Calculated properties

Within r²SCAN, Ge2PdPt3Si2 [Pm] ([001] axis strained uniaxially by -0.8%) is found to have a lattice parameter along the a axis of 5.704 angstrom, a lattice parameter b of 3.644 angstrom, a unit-cell parameter c of 6.041 angstrom, a density of 11.81 g/cm3, a mean nearest-neighbour distance of 2.434 angstrom and a min. Ge–1NN distance of 2.480 angstrom. Within LDA, ordered W0.75Mo0.25Ge0.25Si1.75 [Cm] (biaxially strained by +3.6% in the (001) plane) is found to have a DOS near E_F (about ±0.4 eV) of 0.171 states/eV per atom. tin monocarbide [Fm-3m] was studied in PET-OMat-S (machine-learned potential), where its volume per atom equals 14 Å³ per atom. Within PBEsol, Hg3Na [Pm-3m] (at the lattice parameters of NaPb3) is found to have a Poisson's ratio (Hill) of 0.291, a v_L (polycrystal) of 1.110 km s⁻¹, a speed of sound (shear waves, polycrystal) of 0.603 km s⁻¹ and a Debye temperature from elastic wave velocities of 65.52 K. ordered Ba0.5Sr0.5ZrO3 [Amm2] was studied in rigid-ion Morse (force field) (remark: doubtful), where its bulk modulus K equals 181 GPa. ordered Ba0.5Sr0.5TiS3 [P4/mmm] was studied in SevenNet-l3i5 (machine-learned potential), where its bulk modulus K equals 82 GPa. Cs2OsBr6 [Fm-3m] was studied in PBEsol, where its largest local magnetic moment (spin contribution) equals 1.164 μB. PdSn4 [Ccce] was studied in PET-MAD-S 1.6 (machine-learned potential), where its volume per atom equals 24 Å³ per atom. When it is measured, the volume is 23.55 Å³/atom (diffraction). Ba2YRuO6 [Fm-3m] was studied in PBE (remark: doubtful: the gap is so narrow that the bands may be crossed or inverted), where its theoretical bandgap equals 0.1 eV. tetragonal GaMn3 ([100] axis strained uniaxially by +1%) was studied in PBEsol, where its unit-cell parameter c equals 6.940 angstrom, its density equals 8.067 g/cm3, its mean nearest-neighbour distance equals 2.531 angstrom, its min. Mn–1NN distance equals 2.528 angstrom, its longest Mn–X distance (X = first-shell neighbor) equals 2.638 angstrom and its avg. transverse strain ε_T equals -0.456 %. In experiments on unstrained GaMn3 (D0_22, I4/mmm), a = 3.91, c = 7.113 Å (polycrystal, annealed at 400 C, XRD Rietveld refinement). In experiments on unstrained GaMn3 (tetragonal, I4/mmm), the density is 7.184 g/cm³ (300 K, from X-ray cell). C2CrTi [Fd-3m] was studied in revPBE, where its DOS near E_F (about ±0.4 eV) equals 0.609 states/eV per atom, its degree of spin polarisation around E_F equals 31.61 % and its largest local magnetic moment (spin contribution) equals 0.960 μB. MoRe2Ti [Fm-3m] (biaxially strained by -1% in the (110) plane) was studied in SCAN, where its volume per atom equals 15 Å³ per atom. As2Cl2MoTa [P-6m2] (at the lattice parameters of TaMoP2Cl2) was studied in PBE+D3(BJ), where its DOS near E_F (about ±0.2 eV) equals 0.593 states/eV per atom. ordered Hf0.75Zr0.25O2 [Pmm2] (pressure: 6 GPa) was studied in HSE06@PBE, where its theoretical bandgap equals 6.4 eV. Within HSE06@PBE, anhydrite (CaSO4) [Cmcm] (+1.6% uniaxial strain along [100]) is found to have a theoretical direct band gap of 8.571 eV. Within r²SCAN, RbNbF3 [Pm-3m] (at 12 GPa) is found to have a DOS near E_F (about ±0.2 eV) of 0.968 states/eV per atom. Ni2GeTi [Pmmn] was studied in PBEsol (remark: without LO-TO splitting), where its top zone-centre optical mode equals 304 cm-1. CaPbTi2O6 [Pmm2] (-2.25% uniaxial strain along [010], other dimensions held) was studied in PBEsol, where its energy relative to the unstrained structure equals 4.648 meV/atom and its stress along the uniaxial loading direction (positive for tension) equals -5.206 GPa. Within PBE, β-tritin tetranitride [P63/m] (remark: doubtful) is found to have an arithmetic mean of the Voigt and Reuss shear moduli of 37.07 GPa, an isotropic Young's modulus in the Voigt–Reuss–Hill (VRH) scheme of 99.23 GPa, an elastic tensor component C11 of 143.1 GPa, an elastic tensor component C12 of 94.92 GPa, an elastic tensor component C13 of 53.55 GPa and an elastic tensor component C33 of 237.1 GPa. Experimentally, Sn3N4 (γ, spinel, Fd-3m) has a shear modulus of 64 GPa (nanoindentation). Within EAM (force field), FePtNi6 [P4/mmm] (remark: without LO-TO splitting) is found to have a top zone-centre optical mode of 308 cm-1. IrO6W [P4/mmm] (biaxially strained by -0.5% in the (100) plane) was studied in PET-MAD-S 1.6 (machine-learned potential), where its energy relative to the unstrained structure equals 0.878 meV/atom and its mean biaxial stress (tension positive) equals -2.065 GPa. Within PBEsol, beta-gallia [C2/m] (+2% biaxial (100) strain at constant perpendicular cell length) is found to have an energy relative to the unstrained structure of 9.522 meV/atom and a mean biaxial stress (tension positive) of 7.304 GPa. Within PET-OMat-S (machine-learned potential), HfLaO6Ta [P312] is found to have an arithmetic mean of the Voigt and Reuss shear moduli of 55.62 GPa, an isotropic Young's modulus in the Voigt–Reuss–Hill (VRH) scheme of 146.7 GPa, an elastic tensor component C11 of 264.7 GPa, an elastic tensor component C12 of 130.3 GPa, an elastic tensor component C13 of 88.61 GPa and an elastic tensor component C33 of 147.4 GPa. Within r²SCAN, W2Ge [Ibam] is found to have a volume per atom of 15 Å³ per atom.